{"formula": "C40 chromium disilicide", "case": "+3% [11-20] uniaxial strain", "xc": "HSE06", "theoretical lowest direct band-gap energy E_dir [eV]": 1.534, "elastic strain energy [meV per atom]": 12.66, "uniaxial stress σ (positive in tension) [GPa]": 11.52, "experiment": "unstrained CrSi2 (P6222): smallest direct gap 0.67 eV (optical absorption)"}
{"formula": "Y2ZnGeO6", "sg": "R-3, #148", "xc": "SevenNet-0 (machine-learned potential)", "compression modulus [GPa]": 137}
{"formula": "Na2Al2OSe3", "sg": "C2, #5", "xc": "HISS", "average volume per atom [Å³ per atom]": 22.0}
{"formula": "Sr2Y3ScO8", "sg": "Pmn21, #31", "xc": "r²SCAN+D3(BJ)-ATM", "m_e* [mₑ]": 0.82}
{"formula": "PtCuAsS2", "sg": "Cmc21, #36", "xc": "HSE06", "remark": "doubtful", "theoretical energy band gap [eV]": 0.56}
{"formula": "YScIn2N4", "sg": "P4mm", "case": "+2% biaxial strain in the (001) plane, other dimensions held", "xc": "HISS", "theoretical energy band gap [eV]": 2.11}
{"formula": "LaBiSc2O6", "sg": "R3, #146", "case": "with the lattice vectors of LaBiAl2O6", "xc": "HSE06", "frequency of the lowest Γ-point optical mode (negative values denote imaginary frequencies) [cm⁻¹]": 70.64}
{"formula": "NbZn6Sn", "sg": "P4/mmm, #123", "xc": "r²SCAN+SOC", "electronic DOS in a window of about ±0.2 eV centered on the Fermi energy [states/eV per atom]": 0.380}
{"formula": "Al2BP2As", "sg": "I-4m2, #119", "xc": "LDA", "harmonic mean of the directional hole effective masses [mₑ]": 0.288}
{"formula": "AlPtCu4", "sg": "F-43m, #216", "xc": "HSE06", "remark": "doubtful: it includes the strain energy of another functional's geometry", "formation energy from the elements [eV atom⁻¹]": -0.18}
{"formula": "Sr2CuInO3S", "sg": "P4/nmm", "case": "+1.6% biaxial strain in the (001) plane, other dimensions held", "xc": "SevenNet-0 (machine-learned potential)", "elastic strain energy [meV per atom]": 5.157, "⟨σ_∥⟩ (tension positive) [GPa]": 3.002}
{"formula": "Mg2Rh6C", "sg": "Fm-3m", "xc": "r2SCAN", "formation energy from the elements [eV atom⁻¹]": -0.30}
{"formula": "scandium orthotantalate", "sg": "C2/c, #15", "xc": "PBEsol", "theoretical lowest direct band-gap energy E_dir [eV]": 3.852}
{"formula": "AgZnAsO4", "sg": "I-4, #82", "xc": "PBEsol", "formation energy from the elements [eV atom⁻¹]": -1.03}
{"formula": "LuZr3N4", "sg": "Pm-3m, #221", "xc": "LDA", "average volume per atom [Å³ per atom]": 11.7}
{"formula": "Ba2MgP2", "sg": "Cmc21", "xc": "vdW-DF3-opt2", "formation energy from the elements [eV atom⁻¹]": -1.05}
{"formula": "Li3ClI2", "sg": "Imm2, #44", "xc": "WC", "m_e* [mₑ]": 0.39}
{"formula": "hexagonal BaBr2", "sg": "P-62m", "xc": "HSE06+BSE", "real part of the complex refractive index at 589 nm with excitonic effects": 2.109, "experiment": "BaBr2 (orthorhombic, Pnma): refractive index 1.75 (at 589 nm)"}
{"formula": "MgCd3SeTe3", "sg": "R3m, #160", "xc": "PBE0", "theoretical energy band gap [eV]": 2.32}
{"formula": "CrAg3Se4", "sg": "P-43m, #215", "xc": "PBEsol+SOC", "electronic DOS in a window of about ±0.2 eV centered on the Fermi energy [states/eV per atom]": 0.527, "maximum site-projected spin moment [μ_B]": 1.639, "maximum magnitude of the site-projected orbital moment [μ_B]": 0.017}
{"formula": "WMo2Cr", "sg": "F-43m, #216", "case": "ε_biax = -2.25% in the (001) plane", "xc": "HSE06", "theoretical energy band gap [eV]": 0.00}
{"formula": "Ga2SiSe", "sg": "I-42d", "case": "+1% biaxial strain in the (100) plane, other dimensions held", "xc": "PBEsol", "remark": "without LO-TO splitting", "top zone-centre optical mode [cm⁻¹]": 395}
{"formula": "In5GaP6", "sg": "P-4m2", "xc": "r2SCAN", "m_e* [mₑ]": 0.08}
{"formula": "TeAsBr", "sg": "P3m1", "xc": "LDA", "elastic constant C13 [GPa]": 19.44, "elastic constant C33 [GPa]": 40.81, "elastic constant C44 [GPa]": 17.77, "ν_H": 0.249}
{"formula": "MoH", "sg": "P63/mmc", "xc": "LDA", "average volume per atom [Å³ per atom]": 8.5}
{"formula": "germanium(IV) selenide", "sg": "P63mc, #186", "case": "ε_biax = -1.5% in the (0001) plane", "xc": "HISS", "remark": "doubtful", "theoretical lowest direct band-gap energy E_dir [eV]": 0.876, "experiment": "unstrained GeSe2 (P21/c): band gap 2.5 eV (crystalline)"}
{"formula": "La2InAl", "sg": "P4/mmm, #123", "xc": "WC", "formation energy from the elements [eV atom⁻¹]": -0.41}
{"formula": "potassium aurate(III)", "sg": "C2/m, #12", "xc": "PBEsol", "compression modulus [GPa]": 52}
{"formula": "YInGe2O7", "sg": "C2", "case": "+2% biaxial strain in the (001) plane, other dimensions held", "xc": "mTASK", "theoretical lowest direct band-gap energy E_dir [eV]": 4.750}
{"formula": "GaAl3N4", "sg": "R3m, #160", "case": "pressure: 4 GPa", "xc": "GW (G₀W₀@HSE06)", "theoretical energy band gap [eV]": 4.52, "experiment": "Al0.75Ga0.25N (alloy, wurtzite, P63mc): band gap 5.25 eV (film, 300 K, deep-UV photoluminescence)"}
{"formula": "Mg2Y3In", "sg": "P-3m1, #164", "xc": "HSE06", "remark": "without LO-TO splitting", "top zone-centre optical mode [cm⁻¹]": 231}
{"formula": "Al4P2AsSb", "sg": "P3m1, #156", "xc": "r2SCAN", "a-axis length [Å]": 4.018, "c lattice constant [Å]": 13.26, "crystal density [g/cc]": 3.283, "average nearest-neighbor distance [Å]": 2.432}